{"formula": "TbFeC2", "sg": "Amm2, orthorhombic", "xc": "r2SCAN", "density [g/cm³]": 7.92, "energy above competing phases [meV/atom]": 15, "states at Fermi level [per eV per atom]": 0.03}
{"formula": "Mg2MoTe2Cl4", "sg": "P3m1, trigonal", "xc": "r²SCAN+rVV10", "volume [Å³ per atom]": 23.6}
{"formula": "Hf2TaTe2", "sg": "I4/mmm, tetragonal", "xc": "r²SCAN+rVV10", "calculated band gap [eV]": 0.00}
{"formula": "Na3AlP2", "sg": "Ibam, orthorhombic", "case": "temperature: 300", "xc": "Boltzmann equation in r²SCAN", "mean lattice thermal conductivity in r2SCAN at 300 K [W/(m K)]": 1.57}
{"formula": "ScTaO4", "sg": "Pnc2", "xc": "r²SCAN, of the electrons alone, at long wavelengths", "refractive index": 2.176, "birefringence": 0.077}
{"formula": "perovskite SrTaO2N", "xc": "HSE06", "magnetic moment [μB per atom]": 0.00}
{"formula": "Ba2Sn", "sg": "Fm-3m", "case": "temperature: 600", "xc": "PET-OMat, anharmonic (SCPH), on a structure that the potential relaxed and DFT didn't", "lowest static frequency in the superlattice at 600 K by SCPH in a learned potential [cm⁻¹]": 22, "static frequency of the softest mode that doubles the cell at 600 K by SCPH in a learned potential [cm⁻¹]": 26, "static frequency of the lowest optical mode at Γ at 600 K by SCPH in a learned potential [cm⁻¹]": 68, "anharmonicity σ, with zero-point motion, at 600 K by SCPH in a learned potential": 0.39, "volume at 600 K by SCPH in a learned potential [Å³ per atom]": 52.00, "vibrational free energy at 600 K by SCPH in a learned potential [meV per atom]": -294.3}
{"formula": "CsMgBi", "sg": "P4/nmm, tetragonal", "xc": "r²SCAN+rVV10", "formation energy [eV per atom]": -0.64}
{"formula": "WSF4", "sg": "I4mm, tetragonal", "xc": "r²SCAN+D4", "volume [Å³ per atom]": 18.4, "measured": "WSF4 (Pca21): volume = 18.40 Å³/atom (diffraction)"}
{"formula": "ordered KGa0.5Al0.5Si", "sg": "P-6m2, hexagonal", "xc": "r²SCAN+rVV10", "magnetic moment [μB per atom]": 0.00}
{"formula": "TlAuCl4", "sg": "C2/c, monoclinic", "xc": "r²SCAN+rVV10", "static dielectric constant": 9.0}
{"formula": "BiSI", "sg": "P4/mmm, tetragonal", "xc": "HSE06", "calculated least direct gap [eV]": 0.48, "measured": "BiSI (Pnma): smallest direct gap = 1.63 eV (room-temperature photoluminescence peak)"}
{"formula": "TiNbRu2", "sg": "P4/mmm, tetragonal", "xc": "r2SCAN", "calculated band gap [eV]": 0.00}
{"formula": "SrSbS2F", "sg": "P2_1/m, monoclinic", "xc": "r²SCAN+rVV10", "volume [Å³ per atom]": 21.8}
{"formula": "LiAgBr2", "sg": "Pmc2_1, orthorhombic", "xc": "r²SCAN+rVV10", "volume [Å³ per atom]": 26.8}
{"formula": "SrPdSn3", "sg": "I4mm, tetragonal", "xc": "r2SCAN", "density [g/cm³]": 6.94, "energy above competing phases [meV/atom]": -18, "cohesive energy [eV/atom]": 3.73, "states at Fermi level [per eV per atom]": 0.36}
{"formula": "SiAsCl", "sg": "Pmn2_1, orthorhombic", "xc": "rev-vdW-DF2", "calculated band gap [eV]": 2.20}
{"formula": "AgLuS2", "sg": "R-3m", "xc": "an optimally tuned hybrid with spin-orbit coupling", "calculated band gap [eV]": 3.34}
{"formula": "Hg2NbCl7", "sg": "I-4m2", "xc": "r²SCAN+rVV10", "density [g/cm³]": 4.66, "energy above competing phases [meV/atom]": 51, "cohesive energy [eV/atom]": 2.94}
{"formula": "PtAu", "sg": "P4/mmm, tetragonal", "xc": "r2SCAN", "magnetic moment [μB per atom]": 0.00}
{"formula": "RbWB3O8", "sg": "P1, triclinic", "xc": "r2SCAN", "magnetic moment [μB per atom]": 0.00}
{"formula": "PbSnCl4", "sg": "P2_1/m, monoclinic", "xc": "r²SCAN, of the electrons alone, at long wavelengths", "birefringence": 0.124, "refractive index": 2.190}
{"formula": "Sr3Ga2N4", "sg": "C2/c, monoclinic", "xc": "r2SCAN", "magnetic moment [μB per atom]": 0.00}
{"formula": "B8S15", "sg": "Cm, monoclinic", "xc": "r²SCAN with independent particles and HSE06's gap, where absorption reaches 1 per μm", "remark": "by direct transitions alone, 0.09 eV above the indirect gap", "photon energy at which absorption reaches 1 per μm [eV]": 3.44}